Calculated properties

PBE run on orthorhombic HfTi₂Ta₃N₆ (#25), +1.5% strain along the [001] axis, no transverse cell relaxation finished: theoretical band gap = 0.00 eV
PBE0@PBE run on α-beryllium diiodide (#72) finished: theoretical band gap = 5.60 eV
HSE06@PBE run on trigonal MgZn₄CdO₆ (#156) finished: theoretical band gap = 1.88 eV
HSE06 run on antimony tritelluride, isolated sheet finished: theoretical band gap = 1.02 eV
LDA run on RuIrCuPt (P4mm) finished: theoretical band gap = 0.00 eV
LAK run on orthorhombic CoNi₃Si₈ (#65) finished: theoretical band gap = 0.00 eV
HSE06@PBE run on trigonal Zn₂SSe (#156), +3% strain along the [11-20] axis, no transverse cell relaxation finished: theoretical band gap = 2.32 eV
LDA run on trigonal TiSnS₂Se₂ (#156), (0001) in-plane biaxial strain of -3%, no out-of-plane cell relaxation finished: theoretical band gap = 0.00 eV
HSE06 run on trigonal InScAl₂N₄ (#156), biaxially strained by +2% in the (10-10) plane finished: theoretical band gap = 2.44 eV
PBEsol run on WS2, sheet, +0.75% uniaxial strain in its plane, at right angles to a shortest lattice vector finished: theoretical band gap = 0.00 eV
PBEsol run on hexagonal TaNb₄N₅ (#187), (0001) in-plane biaxial strain of +1.5%, no out-of-plane cell relaxation finished: theoretical band gap = 0.00 eV
PBE0@PBE run on alpha-PbF2 (Pnma) finished: theoretical band gap = 6.26 eV [observed: PbF2 (cubic, Fm-3m): band gap 5.0 eV]
GW (G0W0@PBE) run on cubic RbPbI3 (Pm-3m) finished: theoretical band gap = 2.10 eV
PBE run on cubic RuCo₃ (#221) finished: theoretical band gap = 0.00 eV
HSE06@PBE run on rhombohedral Cd₅ZnS₆ (#146), in the unit cell of Cd₅ZnSe₆ finished: theoretical band gap = 1.85 eV
HSE06+D3(BJ)-ATM run on Y3Sc4GaN8 (Pmmm), +1% uniaxial strain along [100] finished: theoretical band gap = 1.13 eV
optB88-vdW run on orthorhombic ScAlNb₂O₈ (#21), biaxially strained by +1.2% in the (010) plane finished: theoretical band gap = 1.81 eV
r2SCAN run on cubic PtAg₃ (#221) finished: theoretical band gap = 0.00 eV
PBE+D3(BJ) run on tetragonal lithium gallium oxide (#99) finished: theoretical band gap = 0.00 eV [observed: LiGaO2 (Pna21): band gap 5.6 eV (powder, optical band gap)]
PBEsol run on cubic Mn₃ZnN (#221), biaxially strained by -2% in the (001) plane finished: theoretical band gap = 0.00 eV
optB88-vdW run on 3R-molybdenum(IV) sulfide finished: theoretical band gap = 0.89 eV
PBEsol run on orthorhombic LiMg₁₄Sn (#38) finished: theoretical band gap = 0.00 eV
r²SCAN+rVV10 run on orthorhombic BiIr₂NbS₈ (#31), biaxially strained by +2% in the (001) plane (remark: doubtful: the gap is so narrow that the bands may be crossed or inverted) finished: theoretical band gap = 0.06 eV
HSE03 run on vacancy-ordered double perovskite cesium hexachlorostannate(IV) finished: theoretical band gap = 3.72 eV [observed: optical gap 4.4 eV (cubic vacancy-ordered perovskite, powder, optical absorption)]
r2SCAN run on trigonal Mg₃Si₂GeP₆ (#157) finished: theoretical band gap = 0.00 eV
r2SCAN run on monoclinic GeSiO₄ (#4), biaxially strained by -1.5% in the (001) plane finished: theoretical band gap = 5.00 eV
r2SCAN run on spinel Ni₃O₄, (001) in-plane biaxial strain of +3%, no out-of-plane cell relaxation finished: theoretical band gap = 0.00 eV
PBE0 run on cubic SrMgFeH₆ (#216), in the unit cell of BaMgFeH₆ finished: theoretical band gap = 4.24 eV
LDA run on tetragonal TaNbCo₆ (#123) finished: theoretical band gap = 0.00 eV
r²SCAN+rVV10 run on monoclinic IrBi₂ (#14) finished: theoretical band gap = 0.00 eV [observed: band gap 0 eV (monoclinic, a metal, no gap)]
PBEsol run on Pb2HfSnO6 (P4mm), +0.5% biaxial strain in the (001) plane finished: theoretical band gap = 2.35 eV
HSE06@PBE run on trigonal GeBiSb₃Te₇ (#156), biaxially strained by +1% in the (0001) plane (remark: doubtful: the step to a band edge, which was taken from another method's bands, may not hold here) finished: theoretical band gap = 0.30 eV